| Formula | Symmetry | System | Theory | Remark | Result | lab value |
|---|---|---|---|---|---|---|
| RuCu3Al8 | C222 | +3.6% biaxial strain in the (010) plane, other dimensions held | GGA-PBEsol | doubtful | ΔE vs. the undeformed cell 26.43 meV atom⁻¹ | - |
| Mo2 S7 Ta2 Te1 | P3m1, No. 156 | -1% axial strain in the [1-100] direction | HSE06+D3(BJ) | - | calculated band gap E_g 0.00 eV | - |
| Hf4CoNi3Ge4 | I-42m | - | vdW-DF-cx | - | density of states within about 0.4 eV of the Fermi energy 0.632 states/eV per atom | - |
| Hg1 Pb1 Te2 | P4/mmm, No. 123 | - | WC | - | density of states within about 0.2 eV of the Fermi energy 0.560 states/eV per atom | - |
| GaBAl3O8 | Cm | - | LAK | doubtful: it includes the strain energy of another functional's geometry | formation energy from the elements -2.67 eV/atom | - |
| GaAlSbAs | Pmm2 | - | GGA-PBEsol | doubtful: the gap is so narrow that the bands may be crossed or inverted | calculated smallest valence-to-conduction band gap at the same k-point 0.258 eV | - |
| As1 Au4 In2 Sb1 | I4/mmm, No. 139 | - | GGA-PBEsol | - | ρ_calc 11.71 g cm⁻³; mean NN distance 2.745 Å; lattice parameter a 5.550 Å; unit-cell edge length c 11.17 Å; avg. NN distance at the As site (6 neighbors) 2.748 Å | - |
| Al4 Co10 Ni1 Pt1 | Imm2, No. 44 | -4.5% axial strain in the [100] direction | EAM (force field) | - | V/N 12.2 Å³/atom | - |
| Au1 Pd2 Ta1 | I4/mmm, No. 139 | - | HISS | - | V/N 15.6 Å³/atom | - |
| C2 Li1 Zr3 | P6_3/mmc, No. 194 | - | r²SCAN | - | ρ_calc 4.856 g cm⁻³; mean NN distance 2.451 Å; lattice parameter a 3.334 Å; unit-cell edge length c 21.64 Å; avg. NN distance at the Li site (12 neighbors) 3.379 Å | - |
| Ag1 Cu1 | P4/mmm, No. 123 | - | DFT-LDA | doubtful | mean magnitude of the group velocity on the Fermi surface 12.16 10⁵ m/s | - |
| Fe1 Rh1 Ti4 | P4/mmm, No. 123 | -1% axial strain in the [110] direction | GGA-PBEsol | - | density of states within about 0.2 eV of the Fermi energy 0.822 states/eV per atom; ΔE vs. the undeformed cell 0.919 meV atom⁻¹; σ (uniaxial, tension positive) -1.834 GPa | - |
| Ge2 Nb1 Si2 Ti1 | C2, No. 5 | -1.6% axial strain in the [010] direction | r²SCAN | - | longest Ti bond length in the first coordination shell 3.287 Å; average transverse strain 0.175 % | - |
| Ca2 H2 O3 | P-3m1, No. 164 | - | MS-B86bl | - | calculated smallest valence-to-conduction band gap at the same k-point 4.497 eV | - |
| Al4 Ni2 Ti1 W1 | Pmm2, No. 25 | - | GGA-PBEsol | - | V/N 13.7 Å³/atom | - |
| Ba3SiO5 | I4/mcm | - | HSE | - | calculated band gap E_g 5.06 eV | - |
| ordered HfGe0.75Sn0.25 | Cmm2, No. 35 | - | r²SCAN | - | density of states within about 0.2 eV of the Fermi energy 0.560 states/eV per atom | - |
| Bi1 Sc4 Sn1 Te2 | P2/m, No. 10 | - | r²SCAN | - | ρ_calc 6.073 g cm⁻³; mean NN distance 2.927 Å; lattice parameter a 7.262 Å; b-axis lattice constant 4.185 Å; unit-cell edge length c 7.276 Å; angle between the a and c axes of the conventional cell 109.4 degrees | - |
| C2 Ga1 Sn1 Zr4 | P-6m2, No. 187 | - | SevenNet-l3i5 (machine-learned potential) | - | stiffness matrix element C44 61.32 GPa; Poisson's ratio from the Hill-averaged bulk and shear moduli 0.301; longitudinal wave speed c_L in a polycrystal 5.514 km s⁻¹; polycrystalline transverse sound velocity 2.940 km s⁻¹; Debye temperature from elastic wave velocities 375.2 K | - |
| Mg1 Mn1 Rh2 | Fm-3m, No. 225 | - | GGA-PBEsol | not the ground state | stiffness matrix element C12 138.8 GPa; stiffness matrix element C44 106.1 GPa; max. atomic spin moment m_s 3.274 μB; Poisson's ratio from the Hill-averaged bulk and shear moduli 0.321; longitudinal wave speed c_L in a polycrystal 5.339 km s⁻¹; polycrystalline transverse sound velocity 2.739 km s⁻¹ | - |
| In3 N4 Y1 | Pm-3m, No. 221 | - | r²SCAN | - | longitudinal wave speed c_L in a polycrystal 6.465 km s⁻¹; polycrystalline transverse sound velocity 3.773 km s⁻¹; Debye temperature from elastic wave velocities 526.5 K | - |
| Mn3 O8 Se1 | P2, No. 3 | - | GGA-PBEsol | not the ground state | net magnetization 0.75 μB/atom | - |
| Cl6 Cu1 In1 Ti1 | P312, No. 149 | +1.5% equibiaxial strain in (0001), other strain components zero | HSE | - | calculated band gap E_g 1.48 eV | - |
| Ag1 Au1 Co5 In5 | Cm, No. 8 | - | GGA-PBEsol | - | formation energy from the elements 0.12 eV/atom | - |
| tetragonal copper cadmium germanium selenide | - | - | PBE0 | - | calculated smallest valence-to-conduction band gap at the same k-point 1.469 eV; median optical transition energy 5.367 eV | band gap = 1.29 eV (300 K) |
| Sr3PbHf2O9 | P-3m1 | - | r²SCAN | - | average electron effective mass 0.55 m_0 | - |
| C18H12N4 | P-1, No. 2 | P = 2 GPa | r²SCAN+rVV10 | - | hole eff. mass (directional harmonic avg.) 0.520 m_0 | - |
| PdInSn4 | P4/mmm | - | r²SCAN+SOC | - | density of states within about 0.2 eV of the Fermi energy 0.394 states/eV per atom | - |
| Ag5 Pt1 | P-62m, No. 189 | - | GGA-PBEsol | - | density of states within about 0.2 eV of the Fermi energy 0.319 states/eV per atom | - |
| Eu2Pt6Si | C2/m | - | PET-OMat-S (machine-learned potential) | - | formation energy from the elements -0.86 eV/atom | - |
| Ag1 Hf1 Mg1 Y1 | P4mm, No. 99 | - | GGA-PBEsol | - | V/N 22.3 Å³/atom | - |
| auricupride (AuCu3) | - | - | rev-vdW-DF2 | - | calculated band gap E_g 0.00 eV | band gap = 0 eV (a metal, no gap) |